C6H8K2O8 (P21/c): calculated and measured properties

Volume: calculated: r2SCAN+rVV10 9.36 Å³/atom | measured: 9.80 Å³/atom (297 K, diffraction)